First-principles data

Ta4C3N in Pm-3m was studied in DFT (r2SCAN), where its shear modulus equals 213 GPa and its Young's modulus equals 530 GPa.
BaSrGeO4 in P212121, #19 was studied in DFT-PBEsol, where its density equals 5.57 g/cm³.
Within DFT (r2SCAN), CaHf7S12 in C2/m, #12 is found to have a density of 6.49 g/cm³, an energy above competing phases of 24 meV/atom, a cohesive energy of 5.93 eV/atom and a states at Fermi level of 0.32 per eV per atom.
MgTiN2 in Fd-3m, #227 was studied in DD-r2SCANH, where its theoretical band gap equals 0.88 eV.
Within DFT (r2SCAN), the Sc5Ir4Ga (041) surface in Cmmm, #65 is found to have a surface energy of 1.95 J/m².
Within HSE06+D3, Cd5(OH)S4Cl in P21/m, #11 is found to have a volume of 21.7 Å³ per atom.
cadmium cyanamide in R-3m, #166 was studied in hybrid DFT (HSE06), where its volume equals 13.3 Å³ per atom. As measured, CdCN2 (R-3m) has a volume of 13.10 Å³/atom (diffraction).
Within DFT (r2SCAN), OsSeS in P213, #198 is found to have a shear modulus of 132 GPa and a Young's modulus of 321 GPa.
the Hg2SnS4 (001) surface in I-4, #82 was studied in r2SCAN+rVV10, where its surface energy equals 0.40 J/m².
Within DFT (r2SCAN), Aurivillius-phase strontium bismuth tantalate in Cmc21, #36 is found to have a shear modulus of 69 GPa and a Young's modulus of 163 GPa.
Within RPBE, the NiZn2 (110) surface in C2/m, #12 (remark: relaxed again to a volume 8% larger than its try's) is found to have an adsorption energy of O by RPBE of 0.45 eV, an adsorption energy of CO by RPBE of -1.10 eV and an adsorption energy of O less that of CO by RPBE of 1.55 eV.
K6Ta5V5O28 in Cm, #8 was studied in DFT (r2SCAN), where its net moment equals 0.00 μB per atom.